When Ba2Bi2O5 (P21/c) (+2.4% biaxial strain in the (001) plane) is calculated with r2SCAN, the atomic volume is 19.3 A^3/atom.

When CsCl-type AlNi (-1.5% isotropic strain within the (111) plane) is calculated with PBEsol, the density of electronic states g(E) within roughly 0.2 eV on either side of the Fermi level is 0.403 states/eV per atom, the Fermi velocity averaged over the Fermi surface is 7.132 10⁵ m/s, the strain-induced change in total energy is 7.134 meV atom⁻¹ and the mean in-plane stress (negative in compression) is -6.310 GPa.

When Ga6ScYN8 (No. 12) is calculated with r2SCAN+D3(BJ)-ATM (remark: doubtful: the gap is so narrow that the bands may be inverted), the direction-averaged hole mass mh (harmonic mean) is 0.352 m_0.

We ran MACE-MPA-0 (machine-learned potential) on FeMgTe2 (No. 115) (remark: not the ground state) and found that its C44 is 18.52 GPa, its Poisson's ratio (Voigt–Reuss–Hill average) is 0.346, its vL (polycrystal) is 3.696 km/s, its S-wave velocity of the polycrystalline material is 1.792 km/s and its Debye temperature (elastic) is 190.2 K.

We ran PBE on ZrHfCd2O6 (No. 123) and found that its wavenumber of the lowest-lying optical phonon at the Brillouin zone centre (negative if imaginary) is -225.2 1/cm.

When GaInN2 (No. 156) (uniaxial ε_[11-20] = +3%, ε⊥ = 0) is calculated with PBE, the strain-induced change in total energy is 8.475 meV atom⁻¹ and the uniaxial tensile stress (negative in compression) is 6.471 GPa.

We ran PET-OMAD-S+D3(BJ) (machine-learned potential) on Al2K2SSe3 (No. 156) and found that its wavenumber of the lowest-lying optical phonon at the Brillouin zone centre (negative if imaginary) is -51.78 1/cm.

When ZnMgO2 (No. 156) is calculated with PBEsol, the calculated density is 5.292 g/cc, the mean nearest-neighbour distance is 2.112 angstrom, the lattice parameter along the a axis is 3.004 angstrom and the lattice constant c is 14.66 angstrom.

We ran PET-MAD-S 1.6+D3(BJ) (machine-learned potential) on tetradymite-type Sb2SeTe2 (-1.5% strain applied along the [11-20] axis) and found that its atomic volume is 30.9 A^3/atom. As measured, unstrained Sb2SeTe2 (R-3m) has a volume of 30.32 Å³/atom (302 K, diffraction).

When Fe (No. 225) is calculated with TPSS (remark: doubtful: it includes the strain energy of another functional's geometry), the energy relative to bcc is 332.4 meV atom⁻¹.

When W2ZrHfO8 (No. 21) is calculated with PBEsol, the atomic volume is 12.5 A^3/atom.

We ran r2SCAN on ZrGeSi2O8 (No. 5) and found that its formation energy is -2.80 eV atom⁻¹.

When In3AlP2As2 (Pmm2) is calculated with r2SCAN, the formation energy is -0.44 eV atom⁻¹.

We ran HSE06 on a sheet of TiBr3 (on the lattice of TiCl3) and found that its magnetic moment is 0.25 μB/atom.

We ran PET-OMat-S (machine-learned potential) on GeO2 (No. 194) and found that its atomic volume is 21.2 A^3/atom. Experimentally, GeO2 (P42/mnm) has a volume of 9.22 Å³/atom (diffraction).

When InGaAl2O6 (R3) is calculated with HSE06@PBE, the theoretical direct gap Eg,dir is 5.084 eV.